* Mg3Ir [P63cm]: DFT (r2SCAN) net magnetic moment 0.00 μB per atom
* sodium sulfhydrate [P21/m]: r2SCAN+rVV10 volume 16.6 Å³ per atom
* NaRuRhP2 [I-4m2]: r2SCAN+rVV10 volume 15.4 Å³ per atom
* cesium cadmium orthophosphate [P63], ion: Mn2+: a hybrid's calculation of manganese's light (HSE06 ΔSCF on r2SCAN+U's structure, scaled to measurement) energy of Mn²⁺'s emission 2.47 eV
* calcium indium oxide [Fd-3m]: hybrid DFT (HSE06) theoretical least direct gap 3.56 eV [measured: CaIn2O4 (orthorhombic, Pnma): band gap 3.88 eV (powder, diffuse reflectance)]
* NiSi3P [P-3m1]: DFT (r2SCAN) formation energy -0.20 eV per atom
* SiMe3(NH2), 200 °C: B3LYP-D3(BJ) saddle energy on oxide 0.54 eV, reaction energy on oxide -0.88 eV
* CsZnF3 [P63/mmc]: DFT (r2SCAN) density 4.72 g/cm³, energy above competing phases 10 meV/atom, cohesive energy 3.73 eV/atom
* BaPaIr2 (331) surface [Fm-3m], alternate slab termination: DFT (r2SCAN) (remark: perhaps lowered by a distortion) surface energy 0.30 J/m²
* HoTcSi [Pnma]: DFT (r2SCAN) volume 18.0 Å³ per atom
* Rh3Zn2Ge (10-12) surface [P-3m1]: learned potential, on a structure that it relaxed and DFT didn't adsorption energy of H by a learned potential, which relaxed the structure -0.48 eV, adsorption energy of CH3 by a learned potential, which relaxed the structure 0.79 eV, adsorption energy of H less that of CH3 by a learned potential, which relaxed the structure -1.27 eV
* L12 trinickel aluminide: DFT (r2SCAN) density 7.69 g/cm³, energy above competing phases -39 meV/atom, cohesive energy 4.81 eV/atom, states at Fermi level 0.51 per eV per atom [measured: density 7.5 g/cm³, cohesive energy 4.62 eV per atom (L1_2)]
* RbCuCl2 [I4/mcm]: r2SCAN+rVV10 theoretical band gap 2.88 eV
* TlLaSe2 [R-3m], interstitial H: the study of a defect (r2SCAN+rVV10, against HSE06's band edges) defect's formation energy in mid-gap, under the growth that favours it 1.16 eV
* Lu3CoGa5 [P-62m]: DFT (r2SCAN) formation energy -0.64 eV per atom
* GaP, doped with 10^18.1 cm⁻³ C, grown at 1000 °C with anion share 0 and 10^−2 bar of hydrogen, annealed at 500 °C: HSE (33% exact exchange) defect energies in mass action log10 of the holes per cm³ 17.96